| Crystal | Symmetry | Case | experiment | Method | Remark | Highest-frequency Γ mode without LO–TO splitting [cm⁻¹] |
|---|---|---|---|---|---|---|
| orthorhombic WB | - | - | - | PBEsol | without LO-TO splitting | 677 |
| Ni<sub>6</sub>Zr<sub>2</sub>HfSc<sub>3</sub> | No. 12 | biaxial ε<sub>∥</sub> = +1%, (001) plane | - | PET-MAD-S 1.6 (machine-learned potential) | without LO-TO splitting | 228 |
| Sr3Zn2P4 | C2/m | - | - | PBEsol | without LO-TO splitting | 417 |
| In<sub>2</sub>CdS<sub>4</sub> | No. 121 | at the lattice parameters of CdIn<sub>2</sub>Se<sub>4</sub> | unstrained In2CdS4 (spinel, Fd-3m): highest zone-centre phonon = 366 cm⁻¹ (single crystal, Raman, A1g mode) | r²SCAN | without LO-TO splitting | 293 |
| γ-InSe | R3m | -1.2% biaxial strain in the (0001) plane | unstrained InSe (gamma (layered), R3m): highest zone-centre phonon = 227 cm⁻¹ (Raman) | r²SCAN+D3(BJ) | without LO-TO splitting | 234 |
| Ag<sub>3</sub>ZnPt<sub>4</sub>La<sub>2</sub> | No. 21 | biaxial ε<sub>∥</sub> = -2%, (100) plane | - | r²SCAN | without LO-TO splitting | 198 |
| AgPt | No. 166 | at the lattice parameters of PtPd | - | EAM (force field) | without LO-TO splitting | 211 |
| Ag3Ga2 | P-3m1 | - | - | LDA | without LO-TO splitting | 190 |